Formula, Symmetry, System, expt., Method, Remark, Result
ZnCaO2, P3m1, +1% biaxial strain in the (0001) plane, -, PBEsol, -, volume per atom 11.7 Å^3/atom
AlBaGeH, P3m1, -1.5% uniaxial strain along [0001], "unstrained AlBaGeH (P3m1): volume 21.32 Å³/atom (300 K, diffraction)", LDA, -, volume per atom 19.9 Å^3/atom
HfSi5N8, I-4, -, -, LDA, -, electron effective mass 0.85 m₀
Ga3PAsSb, Imm2, -, -, SevenNet-0 (machine-learned potential), -, enthalpy of formation -0.28 eV/atom
Ti2RuFeO6, R3, -, -, PBEsol, -, unit-cell edge length a 4.781 Å; c lattice constant 14.50 Å; crystallographic density Dx 6.051 g/cm³; mean nearest-neighbour distance 1.934 Å; min. Ru–1NN distance 2.032 Å; maximum first-shell Ru–neighbour separation r_max 2.085 Å
Si3N2P2, P2_1/m, -, -, PBEsol, without LO-TO splitting, ω_max(Γ) 992 cm-1
FeMn3Si4, R3, +1.5% shear strain between [0001] and [11-20], -, SevenNet-l3i5 (machine-learned potential), -, total energy per atom referenced to zero strain 0.576 meV per atom; shear stress τ 1.076 GPa
SOD-magnesium oxide, -, -, "MgO (periclase, Fm-3m): formation enthalpy -143.84 kcal/mol", RPBE, -, enthalpy of formation -2.54 eV/atom
Zr2LaKO6, Imm2, -, -, SevenNet-l3i5 (machine-learned potential), -, ΔE relative to Pmma 23.83 meV per atom
CaRbBr2I, Pmma, +1.2% uniaxial strain along [001], -, PET-OMat-S+D3(BJ) (machine-learned potential), -, volume per atom 39.2 Å^3/atom
1T-titanium diselenide, -, at 4.5 GPa, TiSe2 (P-3m1) at ambient pressure: volume 21.80 Å³/atom (diffraction), GFN1-xTB (tight binding), doubtful: it relaxed to a cell whose proportions differ from the given one's by over 8%, volume per atom 18.1 Å^3/atom
GeCrO3, P-1, -, -, PBE+U, -, net spin moment 0.00 μB/atom
CrPdO2, C2/m, +1.5% uniaxial strain along [010], "CrPdO2 (R-3m): ordered moment 2.2 μB (for Cr, at 2 K, by neutron diffraction, on a single crystal)", r²SCAN, -, DOS near EF (about ±0.4 eV) 0.149 states/eV per atom; maximum local spin moment 2.252 Bohr magnetons
PbTlBr3, Pm-3m, on the lattice of KPbBr3, -, PBEsol, doubtful, electron effective mass 0.19 m₀
AlGa3In2As6, P1, -, -, PBE, -, calculated Eg^dir 0.306 eV
MoMnCo2O8, C2/m, -, -, r²SCAN, -, net spin moment 0.42 μB/atom
AlIn2GaAs2Bi2, Pmm2, -, -, PET-MAD-S 1.6 (machine-learned potential), -, enthalpy of formation -0.19 eV/atom
Co3IrGeSi3, R3, at 4.5 GPa, -, PBEsol, -, volume per atom 11.4 Å^3/atom
GaIn2Te3, -, sheet, -, PBE, -, CBM depth below vacuum 3.73 eV
ZnCa3O4, Pm-3m, -, -, HSE06@PBE, -, calculated Eg^dir 2.724 eV
Hg2AsBr, R-3m, -, -, PBE+D3(BJ), -, calculated band gap 0.00 eV
Al6WTi, C2/m, +3% uniaxial strain along [010], -, PBEsol, -, calculated band gap 0.00 eV
B4N3P, P-6m2, -, -, r2SCAN+D3(BJ), -, calculated Eg^dir 0.201 eV
NiAgCo, P3m1, -2.25% uniaxial strain along [0001], -, r²SCAN, doubtful, DOS near EF (about ±0.4 eV) 0.929 states/eV per atom; maximum local spin moment 1.960 Bohr magnetons